Simulation summary

With r2SCAN+D3(BJ)-ATM, we obtain for RbCuSe [I4/mmm] a mean high-frequency relative permittivity of 3.469 and a directionally averaged long-wavelength refractive index of 1.863. With HSE06, we obtain for Mg3ZnO [#221] a calculated band gap of 0.00 eV. With PBEsol, we obtain for CoRh3Fe2Ga2 [#69] an enthalpy of formation of -0.31 eV/atom. Calculations on CdHg4Zn3Se8 [#160] with r2SCAN yield a volume per atom of 26.8 Å^3/atom. With PBEsol, we obtain for AgSeO4 [#2] a volume per atom of 15.7 Å^3/atom. Calculations on Cs2PuCl6 (cesium hexachloroplutonate(IV)) [#164] with PET-OMat-S (machine-learned potential) yield a volume per atom of 35.2 Å^3/atom. In experiments on Cs2PuCl6 (P-3m1), the volume is 32.26 Å³/atom (diffraction). Calculations on Sc4BiSb3S4 [I4mm] with PBEsol yield a volume per atom of 22.1 Å^3/atom. Calculations on W3MoS5Se3 [#156] (+1.6% [11-20] uniaxial strain, lateral dimensions fixed) with rVV10 yield a strain energy of 3.025 meV/atom and a tension-positive uniaxial stress of 3.026 GPa. With r2SCAN+SOC, we obtain for ScNbP2 [#166] (same cell size and shape as ScZrP2) a near-Fermi-level density of states (DOS, window half-width ≈ 0.2 eV) of 0.417 states/eV per atom and a Fermi-surface average of v_F of 4.553 10⁵ m/s. Calculations on BaNb2O6 [C2/m] with rev-vdW-DF2 yield a CBM effective mass of 1.07 m_0. Calculations on Cu3Se2 [#155] (same cell size and shape as Pd3Se2) with r2SCAN yield a mean distance to the closest neighbouring atom of 2.533 angstrom and an avg. NN distance at the Cu site (8 neighbors) of 2.676 angstrom. With WC, we obtain for K3H2F [#164] a calculated band gap of 3.44 eV. With MACE-MPA-0 (machine-learned potential), we obtain for FeNi5 [#189] a volume per atom of 11.0 Å^3/atom. Calculations on CuSCO3F3 [#148] with HSE06+D3(BJ) yield a reciprocal of the direction-averaged inverse hole effective mass of 5.193 m_0 and a maximum phonon frequency at Γ (simulation cell) of 1236 cm-1. Calculations on YCuSe2 [#10] with r2SCAN yield an avg. NN distance at the Se site (2 neighbors) of 2.458 angstrom. Calculations on LaCuZn2 [#160] (same cell size and shape as LaPtZn2) with HSE06 yield a calculated band gap of 0.00 eV. Calculations on Pd10MgZn [#12] with HISS yield a calculated band gap of 0.00 eV. With PET-OMAD-S+D3(BJ) (machine-learned potential), we obtain for ZnN6 [#14] a volume per atom of 13.3 Å^3/atom. Calculations on KNa2BiBr6 [#146] (+0.8% (0001) biaxial strain) with HSE06 yield a cell parameter a of 7.687 angstrom, a c of 20.51 angstrom, a D_calc of 3.672 g/cm^3, a mean distance to the closest neighbouring atom of 2.935 angstrom, a smallest first-neighbour distance of bismuth of 2.845 angstrom and a longest Bi–neighbour distance in the first coordination sphere of 2.920 angstrom. With r2SCAN, we obtain for BaLi2SiTe3Se [#8] a CBM effective mass of 0.37 m_0. With PBEsol, we obtain for Pd4PtAg4 [#139] a near-Fermi-level density of states (DOS, window half-width ≈ 0.4 eV) of 0.684 states/eV per atom, an isotropic shear modulus μ (Hill approximation) of 56.19 GPa, a polycrystalline Young's modulus (Hill) of 151.9 GPa, a stiffness matrix element C11 of 252.2 GPa, a stiffness matrix element C12 of 104.7 GPa and a stiffness matrix element C13 of 151.6 GPa. Calculations on Ti3RhMnCo [#139] with r2SCAN yield a near-Fermi-level density of states (DOS, window half-width ≈ 0.4 eV) of 0.526 states/eV per atom, a spin polarization near E_F of 38.23 %, an isotropic shear modulus μ (Hill approximation) of 87.70 GPa, a polycrystalline Young's modulus (Hill) of 227.2 GPa, a maximum phonon frequency at Γ (simulation cell) of 338.8 cm-1 and a max. atomic spin moment m_s of 1.318 μ_B. Calculations on NiCu3Mg2 [#164] with r2SCAN yield a wavenumber of the lowest-lying optical phonon at the Brillouin zone centre (negative if imaginary) of 52.02 cm-1. Calculations on Cs3TaS4 [I-43m] with HSE06 yield a calculated band gap of 3.68 eV.